DFT results

C₆H₁₂Se₂ (P-1), at 0.5 GPa by M08-HX → theoretical smallest direct gap 5.281 eV
Al₅P₂AsSb₂ (R3m) by DFT (r2SCAN) → theoretical smallest direct gap 0.777 eV
AgCd2GaSe4 (Cm), -1% biaxial strain in the (010) plane by r²SCANh → theoretical smallest direct gap 0.660 eV; vs experiment: unstrained AgCd2GaSe4 (Pmn21): band gap = 1.7 eV (293 K, optical absorption edge)
rutile SnO2 (P42/mnm) by hybrid DFT (HSE06) → theoretical smallest direct gap 2.899 eV, hole mass (harmonic mean over directions) 1.393 m_e; vs experiment: band gap = 3.6 eV (bulk)
magnesium zinc oxide Mg₂Zn₅O₇ (Imm2), ordered Imm2 structure with 29% unlike-atom pairs by hybrid DFT (HSE06) → theoretical smallest direct gap 2.812 eV
Hf2Pt2GaBi (P-4m2) by CAM-B3LYP → theoretical smallest direct gap 3.241 eV
lead tin sulfide Pb₅SnS₆ (P2/m), at 1.5 GPa by hybrid DFT (HSE06) → theoretical smallest direct gap 0.389 eV
LiBa2CuO4 (P4/mmm) by PBEsol0 → theoretical smallest direct gap 3.067 eV
Cs2GeClBr5 (I4mm) by CAM-B3LYP → theoretical smallest direct gap 5.002 eV
TiPt₂S₂Se₄ (P3m1), using the HfPt₂S₂Se₄ cell parameters by HSEsol → theoretical smallest direct gap 0.502 eV
C6H7N3OS (P21/c), at 4 GPa by r²SCAN+D3(BJ)-ATM → theoretical smallest direct gap 2.307 eV
CsKNaYCl₆ (F-43m) by DFT (PBEsol) → theoretical smallest direct gap 5.033 eV
NaPbTiBiO₆ (F-43m) by DFT (PBEsol) → theoretical smallest direct gap 0.936 eV
C₃₁H₁₉N₃ (Cc), -1.5% isotropic strain within the (001) plane by HSE06+D3(BJ) → theoretical smallest direct gap 3.175 eV
NaAgBaFeV₂O₈ (P3m1), -1% isotropic strain within the (0001) plane by DFT (r2SCAN) (remark: doubtful: a missing or small moment may come from starting with too little spin, or none) → theoretical smallest direct gap 1.442 eV
Sr₄Ca₂SnGeSe₈ (C2/m), +1.2% [001]/[010] shear strain by DFT (r2SCAN) → theoretical smallest direct gap 1.987 eV
Hg2Cd4S3Se3 (P3m1), at 2 GPa by DFT (PBEsol) (remark: doubtful: the gap is so narrow that the bands may be crossed or inverted) → theoretical smallest direct gap 0.091 eV
Cd₃MgS₂Te₂ (Pmm2), +0.8% isotropic strain within the (100) plane by hybrid DFT (HSE06) → theoretical smallest direct gap 1.707 eV
half-Heusler ScAuSn (F-43m) by OFR2 → theoretical smallest direct gap 1.447 eV
Au2ZnGeSe4 (Pmn21) by SCAN0 → theoretical smallest direct gap 2.107 eV
C₃H₆N₈O₆ (P-1) by rVV10 → theoretical smallest direct gap 1.704 eV
RbKAuP (P21/m) by DFT (PBEsol) → theoretical smallest direct gap 0.828 eV
SbPOCl₈ (Pnma), at 1.5 GPa by N12-SX → theoretical smallest direct gap 3.343 eV
Sn₅STe₄ (Imm2) by DFT (r2SCAN) → theoretical smallest direct gap 0.270 eV
PbZnSeTe (P3m1) by WC → theoretical smallest direct gap 0.950 eV
sodium azide (R-3m) by evGW0@r²SCAN → theoretical smallest direct gap 8.113 eV
Ga₄B₃N₆P (R3m), using the Al₄B₃N₆P cell parameters by hybrid DFT (HSE06) → theoretical smallest direct gap 2.200 eV
cadmium metagermanate perovskite by MS2 → theoretical smallest direct gap 1.394 eV
orthorhombic Bi2Se3 (Pnma), -1.5% biaxial strain in the (001) plane by GW (G0W0 from r²SCAN) → theoretical smallest direct gap 1.512 eV; vs experiment: unstrained Bi2Se3 (R-3m): optical gap = 0.29 eV (295 K, onset of interband absorption in infrared transmittance)
LuHBrI (P3m1) by r²SCANh → theoretical smallest direct gap 4.363 eV
ZrSnSi₂O₈ (I-4) by hybrid DFT (HSE06) → theoretical smallest direct gap 4.818 eV, median energy of the optical transitions 11.63 eV
tin bismuth hafnium oxide SnBi₂HfO₆ (R3) by WC → theoretical smallest direct gap 1.974 eV